First-principles data

1. K2Ag2F9 [No. 12]: r2SCAN volume 15.7 Å³ per atom
2. K3CrF6 [No. 14]: r2SCAN+U volume 16.2 Å³ per atom
3. CuMn3Cr4O12 [No. 44]: r2SCAN volume 9.8 Å³ per atom
4. manganese thiochromite [No. 74]: r2SCAN volume 17.5 Å³ per atom [experiment: MnCr2S4 (Fd-3m): volume 18.45 Å³/atom (diffraction)]
5. palladium diarsenide [No. 205]: PBE volume 18.7 Å³ per atom [experiment: volume 17.87 Å³/atom (diffraction)]
6. LiOsN2 [No. 194]: r2SCAN volume 9.5 Å³ per atom
7. Cu3PTe4 [No. 121]: r2SCAN+rVV10 volume 25.2 Å³ per atom
8. La2TaSbO8 [I-4]: HSE06 volume 14.2 Å³ per atom
9. La2U2O9 [No. 164]: r2SCAN volume 14.0 Å³ per atom
10. CsFeTiO4 [I-4]: r2SCAN+U volume 20.9 Å³ per atom
11. cubic K3ScF6 [Fm-3m]: r2SCAN+rVV10 volume 17.6 Å³ per atom
12. Sc2PtSi [No. 225]: r2SCAN volume 18.0 Å³ per atom
13. La3AcN2Te3 [No. 8]: r2SCANh volume 30.2 Å³ per atom
14. NaSrCo2F7 [No. 74]: r2SCAN volume 13.3 Å³ per atom
15. LaCoNi3B4 [P-1]: PBE volume 11.0 Å³ per atom
16. CsTl2Au3Te3 [No. 167], spin-unpolarized: r2SCAN+rVV10 volume 33.0 Å³ per atom